First-principles data

- Hf2ZrGaN (Cmcm): DFT (r2SCAN) net moment 0.00 μB per atom
- TaW (Fd-3m), gap: HSE06, wavelength: 193, period: 100, width: 30, height: 150: r2SCAN, with independent particles film's refractive index n at 193 nm 1.63, film's extinction coefficient k at 193 nm 3.56
- Ba3Sc2WO9 (P-3m1): DFT (r2SCAN) calculated band gap 2.90 eV
- Zr5Se4 (I4/m): DFT (r2SCAN) shear modulus 35 GPa, Young's modulus 92 GPa
- Ca3GaAs3 (Pnma): r2SCAN, on the structure from r2SCANh electronic permittivity in r2SCAN 9.42
- Mg4CdTe5 (I-4), (132) surface: r2SCAN+rVV10 surface energy 0.45 J/m²
- Cu2ZnSiTeSe3 (Cm): ensemble Monte Carlo (on r2SCAN's valleys corrected by HSE06) fall of the electrons' velocity between the field of its maximum and twice that field 14 %, maximum drift velocity of electrons 1.26 10⁷ cm/s, field at which electrons reach 90% of their maximum velocity 13 kV/cm, electron mobility along the field by Monte Carlo 1400 cm²/(V s), mean energy of electrons at 100 kV/cm 0.510 eV, mean velocity of electrons over their first 50 nm at 100 kV/cm 2.55 10⁷ cm/s
- RhTaO4 (I41md): Boltzmann equation in r2SCAN share of the lattice thermal conductivity that is tunnelling between modes at 300 K by the Boltzmann equation in r2SCAN 2.50 %, ratio of the best direction's lattice thermal conductivity to the worst's at 300 K by the Boltzmann equation in r2SCAN 1.02, lattice thermal conductivity in its worst direction at 300 K by the Boltzmann equation in r2SCAN 15.35 W/(m K), mean width of the phonons, as a share of their frequency, at 300 K by the Boltzmann equation in r2SCAN 1.00 %, mean lattice thermal conductivity at 300 K by the Boltzmann equation in r2SCAN 15.46 W/(m K)
- monoclinic Cu2SiS3 (Cc): DFT (r2SCAN) volume 17.4 Å³ per atom
- η-Nb3Fe3N: DFT (r2SCAN) bulk modulus 217 GPa
- wilkmanite (Ni3Se4): DFT (r2SCAN) energy of formation -0.33 eV per atom
- CdSiP2 (I-42d), (110) surface: DFT (r2SCAN) surface energy 0.80 J/m²
- Mn2Fe3Al4 (P-3m1): DFT (r2SCAN) largest atomic moment 3.30 μB, magnetisation 1.34 T, size of the spin polarisation at Fermi level 30 %, lead of parallel spins over the best other order 72 meV per magnetic atom
- α-La3Al11: DFT (r2SCAN) volume 21.0 Å³ per atom
- Sr3WO6 (Fm-3m): r2SCAN with the gap of HSE06, with independent particles highest principal refractive index at 450 nm 2.08
- MgHgSn2P4 (I-4): HSEsol energy of formation -0.20 eV per atom
- CaTi2SnO6 (Pmm2): hybrid DFT (HSE06) calculated band gap 3.12 eV
- cubic perovskite SrCrO3 (Pm-3m): r2SCAN+DMFT at 600 K resistivity's change with a tenth of the assumed scattering rate 21 %, paramagnet's electronic thermal conductivity at 600 K by DMFT 3.8 W/(m K)
- Cd2MnSnO6 (R3): DFT (r2SCAN) lowest optical vibration at Γ 111 cm⁻¹
- YPtIn4 (Cmcm), (100) surface: DFT (r2SCAN) work function 4.18 eV
- SrCaMg (P4/nmm), pair: Ca Sr: a learned potential, in random cells that it relaxed and DFT didn't ordering energy by a learned potential, in cells that it relaxed and DFT didn't 7 meV per atom
- TiWTc (Cmcm): DFT (r2SCAN) energy of formation -0.41 eV per atom
- GeNb3S6 (P63/mcm): DFT (r2SCAN) volume 19.8 Å³ per atom [measured: volume 19.47 Å³/atom (diffraction)]
- In4As3P (P-43m), (110) surface: r2SCAN+rVV10 surface energy 0.73 J/m²